DFT-r2SCAN predicts that CaLu$_{2}$S$_{4}$ (Pnma, orthorhombic) has a bandgap (r2SCAN, SOC not included) of 1.86 eV. DFT-r2SCAN gives ZnC$_{2}$O$_{4}$·2H$_{2}$O (C2/c, monoclinic) a bandgap (r2SCAN, SOC not included) of 3.53 eV. DFT-r2SCAN predicts that Ba$_{2}$BrF$_{3}$ (P$\bar{3}$m1, trigonal) has a bandgap (r2SCAN, SOC not included) of 6.10 eV. DFT-r2SCAN gives Cs$_{3}$Rb$_{2}$NaCl$_{6}$ (C2/m, monoclinic) a bandgap (r2SCAN, SOC not included) of 5.48 eV. DFT-r2SCAN gives Na$_{3}$Ca$_{2}$TaO$_{6}$ (Fddd, orthorhombic) a bandgap (r2SCAN, SOC not included) of 4.83 eV. DFT-r2SCAN predicts that NaZrVO$_{5}$ (C2/c, monoclinic) has a bandgap (r2SCAN, SOC not included) of 2.88 eV. DFT-r2SCAN gives SrAgPoF (P4/nmm, tetragonal) a bandgap (r2SCAN, SOC not included) of 1.03 eV. DFT-r2SCAN predicts that Rb3K3SrI8 (R-3m) has a bandgap (r2SCAN, SOC not included) of 4.70 eV. DFT-r2SCAN gives Ba$_{2}$PdBr$_{6}$ (P2$_{1}$/c, monoclinic) a bandgap (r2SCAN, SOC not included) of 1.22 eV. DFT-r2SCAN gives Sr$_{4}$AsSe$_{2}$Cl (I4/mmm, tetragonal) a bandgap (r2SCAN, SOC not included) of 1.51 eV. DFT-r2SCAN predicts that C$_{15}$H$_{10}$Br$_{2}$N$_{2}$O$_{2}$ (P$\bar{1}$, triclinic) has a bandgap (r2SCAN, SOC not included) of 2.12 eV. DFT-r2SCAN gives ordered Cs$_{0.5}$Rb$_{0.5}$CaBi (P4mm, tetragonal) a bandgap (r2SCAN, SOC not included) of 1.51 eV. DFT-r2SCAN gives NiTeSe$_{2}$ (P2$_{1}$, monoclinic) a bandgap (r2SCAN, SOC not included) of 0.48 eV. DFT-r2SCAN gives ordered Hg$_{0.5}$Zn$_{0.5}$S (P$\bar{4}$m2, tetragonal) a bandgap (r2SCAN, SOC not included) of 0.91 eV. Experimentally, BaCeO3 (Pnma) has an optical gap of 3.1 eV (powder, onset of absorption edge, air-annealed, optical transmission). DFT-r2SCAN gives BaCeO$_{3}$ (barium cerium oxide) (Imma, orthorhombic) a bandgap (r2SCAN, SOC not included) of 2.50 eV. DFT-r2SCAN gives C$_{6}$H$_{11}$N$_{2}$O$_{4}$P (C222$_{1}$, orthorhombic) a bandgap (r2SCAN, SOC not included) of 5.08 eV. DFT-r2SCAN predicts that C$_{18}$H$_{36}$La$_{2}$O$_{18}$S$_{6}$ (P$\bar{1}$, triclinic) has a bandgap (r2SCAN, SOC not included) of 4.00 eV. DFT-r2SCAN predicts that ordered BiIn$_{2.25}$Ga$_{0.75}$S$_{6}$ (Pm, monoclinic) has a bandgap (r2SCAN, SOC not included) of 2.21 eV. In experiments on Sr2Ta2O7 (Cmcm), the band gap is 4.6 eV. DFT-r2SCAN gives Sr$_{2}$Ta$_{2}$O$_{7}$ (strontium pyrotantalate) (Cmcm, orthorhombic) a bandgap (r2SCAN, SOC not included) of 3.48 eV. DFT-r2SCAN predicts that ZrOSCl$_{6}$ (P2$_{1}$/c, monoclinic) has a bandgap (r2SCAN, SOC not included) of 3.53 eV. DFT-r2SCAN predicts that K$_{2}$AsH (Cmcm, orthorhombic) has a bandgap (r2SCAN, SOC not included) of 1.52 eV. DFT-r2SCAN gives skutterudite iridium triantimonide a bandgap (r2SCAN, SOC not included) of 0.36 eV. DFT-r2SCAN predicts that Ca2CdSbP (Cmc21) has a bandgap (r2SCAN, SOC not included) of 0.74 eV. DFT-r2SCAN predicts that Li$_{3}$LaBi$_{2}$S$_{6}$ (C2/m, monoclinic) has a bandgap (r2SCAN, SOC not included) of 2.41 eV.